Simulation summary

DFT (r2SCAN) predicts that AlN (Fm-3m, #225) has a Poisson's ratio (Hill average) of 0.162, a longitudinal speed of sound in a polycrystal of 12.06 km/s, a transverse speed of sound in a polycrystal of 7.660 km/s and an elastic Debye temperature of 1243 K. When AlN (P63mc) is measured, the Poisson's ratio is 0.237 (ceramic), the longitudinal speed of sound is 10500 m/s (ceramic), the transverse speed of sound is 6360 m/s and the Debye temperature is 950 K. DFT (PBEsol) predicts that La<sub>2</sub>CuTiO<sub>6</sub> (Fm-3m, #225) has a lattice constant a of 7.781 Å, a density of 6.842 g/cm³ and a mean distance to the nearest neighbour of 2.086 Å. DFT (PBEsol) gives HfTi3Si4 (P21/m) a volume of 15.1 Å³ per atom. DFT (PBE) gives a sheet of WMo2ReS8 (-2.4% biaxial strain in its plane) a mean distance to the nearest neighbour of 2.391 Å, a height between the outermost atoms of 3.255 Å, a shortest distance from Mo to its first shell of neighbours of 2.387 Å and a longest distance from Mo to its first shell of neighbours of 2.444 Å. DFT-LDA gives AlBP<sub>2</sub> (P-6m2, #187) a volume of 16.4 Å³ per atom. DFT (PBEsol) gives RbInS<sub>2</sub> (I-42d, #122) (at 3 GPa) a lattice constant a of 7.299 Å, a lattice constant c of 7.935 Å, a density of 4.154 g/cm³, a mean distance to the nearest neighbour of 2.617 Å, a shortest distance from In to its first shell of neighbours of 2.438 Å and a longest distance from In to its first shell of neighbours of 2.438 Å. MACE-MPA-0 (machine-learned potential) gives DyNbS<sub>4</sub> (I-4m2, #119) a volume of 26.0 Å³ per atom. PET-OMat-S (machine-learned potential) gives trigonal PtBi<sub>2</sub> (P31m, #157) (-3% biaxial strain in the (0001) plane) a volume of 26.9 Å³ per atom. When unstrained PtBi2 (Pa-3) is measured, the volume is 25.09 Å³/atom (diffraction). DFT (PBEsol) predicts that KLaNbRuO<sub>6</sub> (F-43m, #216) (-1.5% uniaxial strain along [111]) has a volume of 12.2 Å³ per atom. hybrid DFT (HSE06) predicts that Co3N (P6322) has a calculated band gap of 0.00 eV. PET-MAD-S 1.6 (machine-learned potential) predicts that Ni<sub>2</sub>GaSb (Pmn2<sub>1</sub>, #31) (+2.4% biaxial strain in the (001) plane) has an energy relative to the unstrained cell of 4.941 meV/atom and a mean in-plane stress, positive in tension of 1.927 GPa. PBE+U predicts that V<sub>4</sub>InO<sub>10</sub> (C2/m, #12) has a net magnetic moment of 0.07 μB per atom. DFT-LDA predicts that CdBeSeTe (Pmm2, #25) has a formation energy of -0.43 eV per atom. SevenNet-0+D3(BJ) (machine-learned potential) gives Y2GeSiO7 (Cm) a bulk modulus of 129 GPa. PET-MAD-S 1.6 (machine-learned potential) predicts that NiSi2 (Fm-3m) has a volume of 12.9 Å³ per atom. In the lab, it shows a volume of 13.17 Å³/atom (diffraction). HSE06@PBE gives Pb<sub>2</sub>SeTe (C2/m, #12) a calculated band gap of 1.07 eV. In the lab, PbSe0.5Te0.5 (alloy, Fm-3m) shows a band gap of 0.3 eV (300 K, optical gap). MACE-MPA-0 (machine-learned potential) gives Pt<sub>3</sub>NiGeSi<sub>3</sub> (Pm, #6) (+2% uniaxial strain along [100]) a volume of 14.9 Å³ per atom. DFT (PBEsol) gives Pb<sub>2</sub>STe (C2/m, #12) (+1.5% uniaxial strain along [001]) a volume of 29.6 Å³ per atom. PET-OMat-S+D3(BJ) (machine-learned potential) gives Na<sub>2</sub>PtH<sub>6</sub> (Fm-3m, #225) a volume of 10.1 Å³ per atom. PBE0 gives corundum-type In<sub>2</sub>S<sub>3</sub> (+2.4% biaxial strain in the (0001) plane) (remark: doubtful: the step to a band edge, which was taken from another method's bands, may not hold here) a calculated band gap of 1.59 eV. When unstrained In2S3 (β, I41/amd) is measured, the band gap is 2.1 eV (indirect). DFT (PBEsol) gives Ge<sub>5</sub>Si (Imm2, #44) (+1% biaxial strain in the (001) plane) a longest distance from Ge to its first shell of neighbours of 2.472 Å and a strain normal to the (001) plane of -0.778 %. DFT (PBE) gives LiHFePO<sub>5</sub> (P-1, #2) (spins ferromagnetic) a formation energy of -1.81 eV per atom. DFT (PBE) gives wurtzite InSb (P63mc) a volume of 36.9 Å³ per atom. Measurements on InSb (F-43m) find a volume of 33.98 Å³/atom (diffraction). WC gives fcc Co (spins alternating (001) planes) a net magnetic moment of 0.00 μB per atom. In experiments on Co (fcc, Fm-3m), the saturation moment per atom is 1.7 μB (bulk phase value). rSCAN gives BaAl<sub>2</sub>ZrO<sub>6</sub> (P4/mmm, #123) a volume of 10.4 Å³ per atom. r2SCAN+rVV10 predicts that ZrHfN<sub>2</sub> (P-6m2, #187) (on the lattice of ZrTiN2) has a density of states within about 0.2 eV of the Fermi level of 0.220 states/eV per atom. DFT (PBEsol) predicts that W<sub>4</sub>MoN<sub>5</sub> (P-6m2, #187) (+0.8% biaxial strain in the (0001) plane) has a lattice constant a of 2.869 Å, a lattice constant c of 14.26 Å, a density of 14.72 g/cm³, a mean distance to the nearest neighbour of 2.176 Å, a shortest distance from W to its first shell of neighbours of 2.152 Å and a longest distance from W to its first shell of neighbours of 2.191 Å. rigid-ion Morse (force field) gives SrTiO<sub>3</sub> (P4mm, #99) (remark: doubtful; without LO-TO splitting) a highest zone-center phonon frequency of 689 cm⁻¹. When SrTiO3 (cubic perovskite, Pm-3m) is measured, the highest zone-centre phonon is 546 cm⁻¹ (earlier experimental reports). PBE+D3(BJ) predicts that MgO (Fm-3m) (remark: without LO-TO splitting) has a highest zone-center phonon frequency of 404 cm⁻¹. In the lab, MgO (Fm-3m) shows a highest zone-centre phonon of 396 cm⁻¹ (rocksalt, single crystal, 300 K, infrared spectroscopic ellipsometry). DFT (PBEsol) gives Ba<sub>3</sub>Zr<sub>2</sub>Te<sub>7</sub> (I4/mmm, #139) (remark: doubtful) a density of states within about 0.4 eV of the Fermi level of 0.216 states/eV per atom. PET-OMat-S (machine-learned potential) predicts that InGaAsSb (Pmm2, #25) has a lowest optical phonon at the zone centre (negative if imaginary) of 49.39 cm⁻¹. DFT (PBE) gives Sn<sub>3</sub>S<sub>4</sub>Se<sub>2</sub> (P-3m1, #164) (remark: doubtful) a hole mass (harmonic mean over directions) of 0.602 m_e.